Simulation summary

In the lab, NiNb2O6 (Pbcn) shows a volume of 11.16 Å³/atom (diffraction). When NiNb2O6 (space group Cmmm) is calculated with SevenNet-0 (machine-learned potential) (remark: not the ground state), the average volume per atom is 11.9 Å3/atom.
We ran optPBE-vdW on monoclinic K<sub>3</sub>AsP<sub>2</sub> (space group C2/c) (uniaxially strained by +1.6% along [100], zero transverse strain) and found that its CBM effective mass is 2.13 m₀.
When cubic NbCo<sub>4</sub>Pt (space group F-43m) is calculated with GAM (remark: doubtful: it includes the strain energy of another functional's geometry), the ΔH<sub>f</sub> is -0.12 eV per atom.
We ran SCAN on BaSrAu2S2F2 (space group P4mm) (remark: doubtful: it includes the strain energy of another functional's geometry) and found that its ΔH<sub>f</sub> is -2.09 eV per atom.
We ran MACE-MPA-0 (machine-learned potential) on hexagonal Hf<sub>4</sub>SnC<sub>2</sub>As (space group P-6m2) and found that its compression modulus is 161 GPa.
We ran HSE06 on BaCaMg4Bi4 (space group Cmme) and found that its theoretical VBM–CBM gap is 0.40 eV.
We ran vdW-DF3-opt2 on monoclinic Tl<sub>2</sub>PbBr<sub>4</sub> (space group C2/m) and found that its theoretical VBM–CBM gap is 2.16 eV.
When trigonal RbInBiH (space group P3m1) is calculated with HSE06, the theoretical minimum direct band gap is 0.506 eV.
When monoclinic V<sub>10</sub>Ru (space group C2/m) (+1% (001) biaxial strain) is calculated with PBEsol, the average volume per atom is 13.0 Å3/atom.
When ScIn3AlN5 (space group R3m) is calculated with PBEsol, the Debye temperature derived from elastic moduli is 425.3 K.
We ran PBEsol on Y6Ga2O (space group Fm-3m) and found that its compression modulus is 68 GPa.
We ran PBEsol on ScTi2Cr3 (space group P4/mmm) (remark: doubtful) and found that its DOS near E<sub>F</sub> (about ±0.4 eV) is 1.286 states/eV per atom and its maximum local spin moment is 2.439 μB.
We ran PET-OMat-S+D3(BJ) (machine-learned potential) on orthorhombic LaHfNO<sub>2</sub> (space group Pmma) (at 2.5 GPa) and found that its average volume per atom is 13.8 Å3/atom.
We ran PBEsol on tetragonal YPd<sub>5</sub>Se (space group P4/mmm) (uniaxially strained by +3% along [001], zero transverse strain) and found that its DOS near E<sub>F</sub> (about ±0.2 eV) is 0.460 states/eV per atom, its strain energy is 7.884 meV atom⁻¹ and its σ<sub>uniaxial</sub> (tensile > 0) is 5.074 GPa.
We ran mBJ on orthorhombic ordered Cd<sub>0.75</sub>Hg<sub>0.25</sub>S (space group Amm2) (+0.75% (010) biaxial strain) and found that its onset energy of strong light absorption (abs. coeff. 10/μm) is 3.090 eV, its R(589 nm) is 17.44 %, its n(589 nm) is 2.433, its k at 589 nm is 0.042, its n(193 nm) is 2.173 and its k at 193 nm is 1.138.
Experimentally, unstrained AuKCl4 (P21/c) has a volume of 27.61 Å³/atom (diffraction). We ran PBEsol on AuKCl₄ (space group P2₁/c) (+1.6% uniaxial strain along [010]) and found that its average volume per atom is 28.1 Å3/atom.
We ran rev-vdW-DF2 on Ta4SeS11 (space group Pm) and found that its DOS near E<sub>F</sub> (about ±0.4 eV) is 0.178 states/eV per atom.
When tetragonal NaAlGeSe<sub>4</sub> (space group I-4) (at the lattice parameters of AgAlGeSe<sub>4</sub>) is calculated with HSE06, the theoretical VBM–CBM gap is 2.92 eV.
When rhombohedral ScIn<sub>2</sub>BN<sub>4</sub> (space group R3m) is calculated with rev-vdW-DF2, the CBM effective mass is 0.13 m₀.
We ran PBEsol on hexagonal Pd<sub>6</sub>Ge<sub>2</sub>Si (space group P-62m) and found that its average volume per atom is 14.4 Å3/atom.
When trigonal CdMg<sub>3</sub>Zn<sub>4</sub>Se<sub>8</sub> (space group P3m1) is calculated with PET-OMAD-S (machine-learned potential), the ΔH<sub>f</sub> is -0.85 eV per atom.
In experiments on unstrained MgNb2O6 (Pbcn), the optical gap is 4.2 eV (single crystal, 15 K, optical absorption edge). When trigonal magnesium metaniobate (MgNb<sub>2</sub>O<sub>6</sub>) (space group P-31m) (at the lattice parameters of MgV<sub>2</sub>O<sub>6</sub>) is calculated with r²SCAN+rVV10, the theoretical VBM–CBM gap is 3.08 eV.
When CrTa4NbB6 (space group P2/m) is calculated with PBEsol+DMFT, the theoretical VBM–CBM gap is 0.00 eV.
We ran HSE06 on a 2D slab of W<sub>2</sub>MoS<sub>6</sub> and found that its valence band maximum below the vacuum level is 6.20 eV.
We ran vdW-DF3-opt2 on V3B2 (space group P4/mbm) (-1.6% biaxial strain in the (001) plane) and found that its DOS near E<sub>F</sub> (about ±0.2 eV) is 0.335 states/eV per atom, its strain energy is 9.470 meV atom⁻¹ and its mean biaxial stress (tension positive) is -10.10 GPa.
We ran PBEsol on tetragonal HfPd<sub>5</sub>Al<sub>4</sub> (space group P4/mmm) (remark: without LO-TO splitting) and found that its maximum zone-center phonon frequency (no LO-TO splitting) is 324 cm⁻¹.
When InAlN2 (space group Pca21) is calculated with r2SCAN, the CBM effective mass is 0.21 m₀.
We ran r²SCAN+D3(BJ) on Ta3ReS8 (space group P-6m2) and found that its average volume per atom is 19.1 Å3/atom.
We ran PBEsol on cubic Rh<sub>3</sub>Au (space group Pm-3m) (at the lattice parameters of Pt<sub>3</sub>Au) and found that its theoretical VBM–CBM gap is 0.00 eV.
We ran r2SCAN on orthorhombic V<sub>11</sub>Mo (space group Immm) and found that its average volume per atom is 13.4 Å3/atom.
When orthorhombic Ti<sub>2</sub>NbCu<sub>3</sub> (space group Amm2) is calculated with PBEsol, the DOS near E<sub>F</sub> (about ±0.2 eV) is 0.778 states/eV per atom.
When hexagonal Lu<sub>3</sub>NiGa<sub>2</sub>Al<sub>3</sub> (space group P-62m) (at the lattice parameters of Sc<sub>3</sub>NiGa<sub>2</sub>Al<sub>3</sub>) is calculated with vdW-DF-cx, the DOS near E<sub>F</sub> (about ±0.2 eV) is 0.259 states/eV per atom.